Calculations on hexagonal zinc sulfide with MS2 yield a C33 of 152 GPa, a C44 of 29.1 GPa and a C66 of 33.8 GPa. In the lab, ZnS (P63mc) shows a C33 of 138 GPa (single crystal, ultrasonic), a C44 of 28.6 GPa and a C66 of 32.4 GPa.
Calculations on antifluorite diberyllium boride with PBE+D3 yield a C33 of 277 GPa, a C44 of 143 GPa and a C66 of 143 GPa.